Calculated properties

Task: estimate the r2SCAN result for TiAgPt2 in P-6m2 (remark: without LO-TO splitting).
Answer: maximum zone-center phonon frequency (no LO-TO splitting) 301 1/cm

Q: What does PBEsol give for MgAg2Cd in Fm-3m, cubic (remark: without LO-TO splitting)?
A: The maximum zone-center phonon frequency (no LO-TO splitting) is 217 1/cm.

Task: estimate the PBEsol result for SnB3 in R-3m, rhombohedral (remark: without LO-TO splitting).
Answer: maximum zone-center phonon frequency (no LO-TO splitting) 795 1/cm

Q: What does PBEsol give for OsO2 in P42/mnm (remark: without LO-TO splitting)?
A: The maximum zone-center phonon frequency (no LO-TO splitting) is 740 1/cm.
When it is measured, the highest zone-centre phonon is 727 cm⁻¹ (rutile, B2g, highest of Raman-active modes only, Raman scattering).

Task: estimate the rev-vdW-DF2 result for TiGe3 in I4/mmm, tetragonal (remark: without LO-TO splitting).
Answer: maximum zone-center phonon frequency (no LO-TO splitting) 207 1/cm

Task: estimate the PET-OMat-S (machine-learned potential) result for alpha-quartz silicon(IV) oxide (remark: without LO-TO splitting).
Answer: maximum zone-center phonon frequency (no LO-TO splitting) 1134 1/cm
Experiment gives it a highest zone-centre phonon of 1157 cm⁻¹ (1.5 K, infrared reflectivity fit).

Q: What does PBE give for diamond cubic Si in Fd-3m (remark: without LO-TO splitting)?
A: The maximum zone-center phonon frequency (no LO-TO splitting) is 500 1/cm.
Experiment gives it a highest zone-centre phonon of 15.56 THz (diamond, Raman spectroscopy).

Q: What does PBE give for rock-salt rubidium fluoride in Fm-3m, cubic (remark: without LO-TO splitting)?
A: The maximum zone-center phonon frequency (no LO-TO splitting) is 132 1/cm.
Experimentally, it has a highest zone-centre phonon of 156 cm⁻¹ (far-infrared reflection).

Task: estimate the PBEsol result for cadmium(II) telluride (remark: without LO-TO splitting).
Answer: maximum zone-center phonon frequency (no LO-TO splitting) 142 1/cm
Measurements on it find a highest zone-centre phonon of 141 cm⁻¹ (Raman scattering).

Q: What does PET-OMAD-S (machine-learned potential) give for TiVSiGe in Cmm2 (remark: without LO-TO splitting)?
A: The maximum zone-center phonon frequency (no LO-TO splitting) is 394 1/cm.

Q: What does PET-MAD-S 1.6 (machine-learned potential) give for anti-NiAs-type niobium(III) nitride ((0001) in-plane biaxial strain of -1%) (remark: without LO-TO splitting)?
A: The maximum zone-center phonon frequency (no LO-TO splitting) is 675 1/cm.

Task: estimate the PBEsol result for lithium zinc thiophosphate in I-4, tetragonal (remark: without LO-TO splitting).
Answer: maximum zone-center phonon frequency (no LO-TO splitting) 543 1/cm

Task: estimate the PBEsol result for hexagonal tungsten monocarbide ((10-10) in-plane biaxial strain of +2.25%) (remark: without LO-TO splitting).
Answer: maximum zone-center phonon frequency (no LO-TO splitting) 596 1/cm

Task: estimate the PBEsol result for MgCdS2 in P-4m2, tetragonal (remark: without LO-TO splitting).
Answer: maximum zone-center phonon frequency (no LO-TO splitting) 341 1/cm

Q: What does PBEsol give for KF in Fm-3m (remark: without LO-TO splitting)?
A: The maximum zone-center phonon frequency (no LO-TO splitting) is 183 1/cm.
In experiments on it, the highest zone-centre phonon is 185.8 cm⁻¹.

Task: estimate the PBE+D3(BJ) result for ZnTe in F-43m (+1.6% biaxial strain in the (001) plane) (remark: without LO-TO splitting).
Answer: maximum zone-center phonon frequency (no LO-TO splitting) 195 1/cm
Measurements on unstrained ZnTe (zinc blende, F-43m) find a highest zone-centre phonon of 177 cm⁻¹ (single crystal, 300 K, off-resonance Raman).

Task: estimate the MACE-MPA-0 (machine-learned potential) result for CaSTe4 in Cmcm, orthorhombic (remark: without LO-TO splitting).
Answer: maximum zone-center phonon frequency (no LO-TO splitting) 283 1/cm

Q: What does LDA give for YC6 in Pm-3m, cubic (remark: without LO-TO splitting)?
A: The maximum zone-center phonon frequency (no LO-TO splitting) is 1589 1/cm.

Q: What does PET-OMAD-S (machine-learned potential) give for Ga2AlP2Sb in I-4m2, tetragonal (remark: without LO-TO splitting)?
A: The maximum zone-center phonon frequency (no LO-TO splitting) is 408 1/cm.

Q: What does PBEsol give for copper indium ditelluride in I-42d, tetragonal (pressurized to 1.5 GPa) (remark: without LO-TO splitting)?
A: The maximum zone-center phonon frequency (no LO-TO splitting) is 192 1/cm.

Task: estimate the PBE result for NbMo in Pm-3m, cubic (remark: without LO-TO splitting).
Answer: maximum zone-center phonon frequency (no LO-TO splitting) 248 1/cm

Q: What does PBEsol give for cadmium monosulfide in P63/mmc, hexagonal (remark: without LO-TO splitting)?
A: The maximum zone-center phonon frequency (no LO-TO splitting) is 265 1/cm.
When CdS (F-43m) is measured, the highest zone-centre phonon is 246 cm⁻¹ (film, 4.1 nm, 100 K, in situ resonant Raman).

Task: estimate the PET-OMAD-S (machine-learned potential) result for rock-salt RbBr in Fm-3m (at 4.5 GPa) (remark: without LO-TO splitting).
Answer: maximum zone-center phonon frequency (no LO-TO splitting) 131 1/cm
Measurements on RbBr (Fm-3m) find a highest zone-centre phonon of 88 cm⁻¹ (film, far-infrared transmission).

Q: What does LDA give for titanium monosulphide in P-6m2, hexagonal (remark: without LO-TO splitting)?
A: The maximum zone-center phonon frequency (no LO-TO splitting) is 397 1/cm.